First-principles data

crystal, symmetry, case, method, theoretical band-gap energy [eV], expt.
Hf1 O6 Sn1 Sr2, I4/m, "(100) slab, film thickness 8.7 Å", HSE06, 3.95, -
ilmenite-type ZnSnO₃, R3̄, -, PBE0@PBE, 3.96, "band gap 3.7 eV (powder, optical absorption)"
CaC2-I, I4/mmm, -, r2SCAN, 1.67, -
Mg1 O6 V2, C2/m, "(010) slab, film thickness 5.2 Å", HSEsol, 4.12, -
Al3 Ga1 In1 Sb5, Cm, -, HSEsol, 1.30, -
O8 Si1 Sn1 Ti1 Zr1, I4̄m2, -, PBE, 2.39, -
MgO, Fm-3m, "(110) surface, 14.9 Å film", PBE0@PBE, 4.50, "bulk MgO (Fm-3m): band gap 7.7 eV (direct, optical)"
Nb1 Se5 Ta1, P2/m, -, HSEsol, 0.47, -
Ga1 N1, -, "(101̄0) slab, film thickness 5.5 Å", GLLB-SC, 3.67, "bulk Ga1 N1 (wurtzite, P63mc): band gap 3.4 eV (optical)"
Zn5S2Te3, R3m, "(11-20) surface, 4.1 Å film", LDA, 2.68, -
O2 Ti1, P3₂21, -, PBEsol+U, 3.64, O2 Ti1 (phase not stated): band gap 3.1 eV (approximate)
Al1 As2 Ga2 P1, P3m1, -, SCAN, 1.37, -
Sc1 Y1, P6̄m2, "(112̄0) slab, film thickness 13.8 Å", PBE, 0.00, -
As1 Ga2 P1, P3m1, "(112̄0) slab, film thickness 7.8 Å", HSE06@PBE, 2.17, "bulk As1 Ga2 P1 (alloy, F-43m): band gap 2.0 eV (300 K)"
Bi2Sb2SeSTe4, Cm, -, HSE06, 0.80, -
Al1 In1 N4 Sc1 Y1, Cm, -, r2SCAN, 2.04, -